Computed values

DFT (PBE) run on orthorhombic ordered W0.5Mo0.5 (Cmme), (010) biaxial strain, ε = +1% finished: density of states within about 0.2 eV of the Fermi level = 0.564 states/eV per atom, mean Fermi velocity = 7.114 10⁵ m/s, energy relative to the unstrained cell = 4.568 meV/atom, mean in-plane stress, positive in tension = 4.467 GPa
DFT (PBEsol) run on orthorhombic ScCa2TaO6 (scandium calcium tantalum oxide) (Pmm2), in the ScPb2TaO6 lattice (remark: doubtful) finished: mean electron effective mass = 0.91 m_e
DFT (PBEsol) run on Al3Te4 (Fd-3m) (remark: without LO-TO splitting) finished: highest zone-center phonon frequency = 311 cm-1
hybrid DFT (HSE06) run on monoclinic BrClCoH4O2 (Cm) finished: calculated band gap = 4.14 eV
DFT (r2SCAN) run on cubic ordered InP0.25As0.75 (P-43m), +0.8% [111] uniaxial strain finished: lattice constant a = 6.066 Å, density = 5.320 g/cm³, mean distance to the nearest neighbour = 2.604 Å, shortest distance from P to its first shell of neighbours = 2.582 Å, longest distance from P to its first shell of neighbours = 2.590 Å, mean transverse strain = -0.178 %
GFN1-xTB (tight binding) run on hexagonal TiS (titanium sulfide) (P-6m2), -2% [0001] uniaxial strain (remark: without LO-TO splitting) finished: highest zone-center phonon frequency = 298 cm-1
DFT-LDA run on hexagonal BN (P-6m2) finished: volume = 8.5 Å³/atom; vs measured: BN (F-43m): volume = 5.91 Å³/atom (diffraction)
DFT (PBEsol) run on Cs2TiCl3Br3 (R3m), at 3 GPa finished: volume = 27.0 Å³/atom
HSE06@PBE run on monoclinic Tl2ZnCl4 (thallium zinc chloride) (P21) finished: calculated smallest direct gap = 4.950 eV
DFT (PBEsol) run on Ge2SiN4 (Cc), at 16 GPa finished: volume = 10.0 Å³/atom
DFT (PBE) run on rhombohedral ordered Mg0.5Zn0.5O (R3m), external pressure of 3 GPa finished: lattice constant a = 3.246 Å, lattice constant c = 15.78 Å, density = 4.211 g/cm³, mean distance to the nearest neighbour = 1.975 Å, shortest distance from Zn to its first shell of neighbours = 1.987 Å, longest distance from Zn to its first shell of neighbours = 1.997 Å
DFT (PBE) run on hexagonal YRu3AlSi (yttrium ruthenium aluminum silicide) (P63/mmc) finished: lattice constant a = 5.529 Å, lattice constant c = 7.529 Å, density = 7.452 g/cm³, mean distance to the nearest neighbour = 2.588 Å
PBE+D3(BJ) run on rhombohedral GaSbSe2Te (R3m) finished: volume = 25.3 Å³/atom
DFT (r2SCAN) run on tetragonal ordered Ba0.5Ca0.5WO4 (I-4) finished: volume = 15.0 Å³/atom
DFT (r2SCAN) run on hexagonal Rh5B4 (rhodium boride) (P63/mmc), external pressure of 15 GPa finished: density of states within about 0.4 eV of the Fermi level = 0.294 states/eV per atom
DFT (PBEsol) run on Mg3Na2P2S (P4/mmm), -0.8% biaxial strain in the (001) plane finished: lattice constant a = 3.816 Å, lattice constant c = 10.17 Å, density = 2.387 g/cm³, mean distance to the nearest neighbour = 2.603 Å, shortest distance from Na to its first shell of neighbours = 2.698 Å, longest distance from Na to its first shell of neighbours = 3.281 Å
DFT (PBE) run on monoclinic ordered Sn1.5GeSi0.5N4 (Pm), +1.5% [100] uniaxial strain finished: volume = 14.3 Å³/atom
r2SCAN+rVV10 run on hexagonal CdTe (P63mc), (0001) biaxial strain, ε = -0.8% finished: calculated band gap = 1.20 eV; vs measured: CdTe (P63mc): band gap = 1.47 eV (film, UV-Vis absorption)
DFT (r2SCAN) run on TaNbAs2 (Imm2) finished: longest distance from As to its first shell of neighbours = 2.625 Å
hybrid DFT (HSE06) run on orthorhombic ordered Cd0.5Zn0.5O (Cmmm) finished: calculated band gap = 1.57 eV
GFN1-xTB (tight binding) run on trigonal ordered Ge0.625Si0.375 (P3m1), (0001) biaxial strain, ε = +1.5% finished: calculated smallest direct gap = 0.570 eV
HSE06@PBE run on triclinic ordered HfSnSe0.5S3.5 (P1), (001) biaxial strain, ε = +1% (remark: doubtful: the step to a band edge, which was taken from another method's bands, may not hold here) finished: calculated smallest direct gap = 0.627 eV
DFT (PBE) run on hexagonal ordered Hf0.5Zr0.5N (P-6m2), [1-100] axis strained by +1%, remaining dimensions unchanged finished: density of states within about 0.2 eV of the Fermi level = 0.268 states/eV per atom, energy relative to the unstrained cell = 1.665 meV/atom, uniaxial stress, positive in tension = 4.750 GPa
DFT (PBEsol) run on orthorhombic Hf2NbTi2C5 (hafnium niobium titanium carbide) (Imm2), (001) biaxial strain, ε = -1% finished: density of states within about 0.2 eV of the Fermi level = 0.219 states/eV per atom, energy relative to the unstrained cell = 4.346 meV/atom, mean in-plane stress, positive in tension = -6.264 GPa
DFT (r2SCAN) run on monoclinic ordered W0.75Mo0.25O3 (Cm), external pressure of 2.5 GPa finished: lattice constant a = 10.68 Å, lattice constant b = 10.69 Å, lattice constant c = 3.876 Å, density = 6.297 g/cm³, mean distance to the nearest neighbour = 1.786 Å, shortest distance from O to its first shell of neighbours = 1.727 Å
DFT (PBE) run on PbO (Pmn21) finished: hole mass (harmonic mean over directions) = 2.092 m_e
DFT-LDA run on beta′-AgZn, +1% [111] uniaxial strain finished: volume = 14.7 Å³/atom; vs measured: unstrained AgZn (Pm-3m): volume = 15.72 Å³/atom (diffraction)
DFT (r2SCAN) run on rhombohedral IrV2RuO6 (iridium vanadium ruthenium oxide) (R3) finished: density of states within about 0.2 eV of the Fermi level = 0.502 states/eV per atom, spin polarisation near the Fermi level = 100 %, largest spin moment on one atom = 1.713 μB
GFN1-xTB (tight binding) run on Si-II, (001) biaxial strain, ε = +1% finished: density of states within about 0.2 eV of the Fermi level = 0.535 states/eV per atom, mean Fermi velocity = 8.028 10⁵ m/s, energy relative to the unstrained cell = 1.370 meV/atom, mean in-plane stress, positive in tension = 0.978 GPa
SevenNet-0 (machine-learned potential) run on orthorhombic AuSn2Sb2 (gold tin antimonide) (Aea2), (001) biaxial strain, ε = -2% finished: volume = 26.6 Å³/atom
PW91 run on tetragonal ordered BaZr0.5Ti0.5O3 (P4/mmm), external pressure of 8 GPa finished: volume = 13.5 Å³/atom
DFT (PBEsol) run on monoclinic ordered W0.5Mo0.5P1.5Sb0.5 (Cm) finished: density of states within about 0.2 eV of the Fermi level = 0.179 states/eV per atom